Within BLYP, Ti2CS (P63/mmc) is found to have an elastic stiffness constant C33 of 324 GPa, an elastic stiffness constant C44 of 131 GPa and an elastic stiffness constant C66 of 107 GPa.

Within SCAN, sillenite-type Bi12SiO20 is found to have an elastic stiffness constant C33 of 136 GPa, an elastic stiffness constant C44 of 26.9 GPa and an elastic stiffness constant C66 of 26.9 GPa. Measurements on Bi12SiO20 (I23) find a C44 of 25 GPa (cubic, single crystal).

NaMnF3 (Pnma) was studied in SCAN, where its elastic stiffness constant C33 equals 98.8 GPa, its elastic stiffness constant C44 equals 23.1 GPa and its elastic stiffness constant C66 equals 27.6 GPa.

Within PBE0, cubic Na2S is found to have an elastic stiffness constant C33 of 57.2 GPa, an elastic stiffness constant C44 of 18.6 GPa and an elastic stiffness constant C66 of 18.6 GPa. When it is measured, the C44 is 21.3 GPa (antifluorite).

Within revPBE+D3, Ni3P (I-4) is found to have an elastic stiffness constant C33 of 316 GPa, an elastic stiffness constant C44 of 75.4 GPa and an elastic stiffness constant C66 of 97.1 GPa.

Within optB88-vdW, Nb2SnC MAX phase is found to have an elastic stiffness constant C33 of 249 GPa, an elastic stiffness constant C44 of 99.3 GPa and an elastic stiffness constant C66 of 74.7 GPa.

Within rVV10, B2 LaAg is found to have an elastic stiffness constant C33 of 62.9 GPa, an elastic stiffness constant C44 of 21.7 GPa and an elastic stiffness constant C66 of 21.7 GPa. Experimentally, it has a C44 of 20.9 GPa (270 K, elastic constant measurement).

orthorhombic Ni2Si (No. 62) was studied in PBE0, where its elastic stiffness constant C33 equals 379 GPa, its elastic stiffness constant C44 equals 84.6 GPa and its elastic stiffness constant C66 equals 115 GPa.

Within r²SCAN+D4, cubic Li (No. 229) is found to have an elastic stiffness constant C33 of 14.3 GPa, an elastic stiffness constant C44 of 11.1 GPa and an elastic stiffness constant C66 of 11.1 GPa. When it is measured, the C44 is 10.8 GPa (single crystal).

orthorhombic TiOCl (No. 59) was studied in rVV10, where its elastic stiffness constant C33 equals 36.9 GPa, its elastic stiffness constant C44 equals 18.3 GPa and its elastic stiffness constant C66 equals 43.1 GPa.

zinc-blende AlP (No. 216) was studied in vdW-DF2, where its elastic stiffness constant C33 equals 122 GPa, its elastic stiffness constant C44 equals 63.7 GPa and its elastic stiffness constant C66 equals 63.7 GPa.

monoclinic NbSe3 (No. 11) was studied in PBE+D3, where its elastic stiffness constant C33 equals 110 GPa, its elastic stiffness constant C44 equals 34.2 GPa and its elastic stiffness constant C66 equals 21.6 GPa.

Within r²SCAN+D4, cubic Mg3Al2Si3O12 (No. 230) is found to have an elastic stiffness constant C33 of 307 GPa, an elastic stiffness constant C44 of 95.1 GPa and an elastic stiffness constant C66 of 95.1 GPa. Experiment gives it a C44 of 91.6 GPa (pyrope, garnet, single crystal, 298 K).

face-centered cubic Pb was studied in vdW-DF-cx, where its elastic stiffness constant C33 equals 55.9 GPa, its elastic stiffness constant C44 equals 21.0 GPa and its elastic stiffness constant C66 equals 21.0 GPa. As measured, it has a C44 of 14.4 GPa (fcc, single crystal, 298 K).

rock-salt SmTe (4f electrons treated as valence) was studied in RPBE, where its elastic stiffness constant C33 equals 80.0 GPa, its elastic stiffness constant C44 equals 14.8 GPa and its elastic stiffness constant C66 equals 14.8 GPa.

Within DFT-HSE06, HoMnO3 (P63cm) is found to have an elastic stiffness constant C33 of 345 GPa, an elastic stiffness constant C44 of 108 GPa and an elastic stiffness constant C66 of 62.6 GPa.

Within DFT-PBE, Eu3Fe5O12 garnet is found to have an elastic stiffness constant C33 of 198 GPa, an elastic stiffness constant C44 of 55.3 GPa and an elastic stiffness constant C66 of 55.3 GPa. In the lab, Eu3Fe5O12 (Ia-3d) shows a C44 of 76.2 GPa (garnet, single crystal, 300 K).

C15 GdAl2 was studied in HSE06+D3, where its elastic stiffness constant C33 equals 201 GPa, its elastic stiffness constant C44 equals 75.4 GPa and its elastic stiffness constant C66 equals 75.4 GPa. As measured, GdAl2 (Fd-3m) has a C44 of 64.61 GPa (4 K, measured elastic constants).

Within r²SCAN+D4, Mn7SiO12 (I41/acd) is found to have an elastic stiffness constant C33 of 319 GPa, an elastic stiffness constant C44 of 81.1 GPa and an elastic stiffness constant C66 of 51.6 GPa.

L12-ordered CoPt3 was studied in r²SCAN+D4, where its elastic stiffness constant C33 equals 348 GPa, its elastic stiffness constant C44 equals 122 GPa and its elastic stiffness constant C66 equals 122 GPa. When it is measured, the C44 is 102 GPa (L12 ordered (Cu3Au type), single crystal, 300 K, inelastic neutron scattering).

FeAl2O4 spinel was studied in AM05, where its elastic stiffness constant C33 equals 266 GPa, its elastic stiffness constant C44 equals 104 GPa and its elastic stiffness constant C66 equals 104 GPa. When it is measured, the C44 is 133.5 GPa (hercynite, spinel, single crystal, 298 K).

Within PBE0, spinel ZnCr2S4 is found to have an elastic stiffness constant C33 of 146 GPa, an elastic stiffness constant C44 of 56.6 GPa and an elastic stiffness constant C66 of 56.6 GPa.

Ti4Ni2O (Fd-3m) was studied in rev-vdW-DF2, where its elastic stiffness constant C33 equals 267 GPa, its elastic stiffness constant C44 equals 67.0 GPa and its elastic stiffness constant C66 equals 67.0 GPa.

Within r²SCAN0, B1 RbCl is found to have an elastic stiffness constant C33 of 40.7 GPa, an elastic stiffness constant C44 of 4.9 GPa and an elastic stiffness constant C66 of 4.9 GPa. When it is measured, the C44 is 4.7 GPa (cubic, 298 K).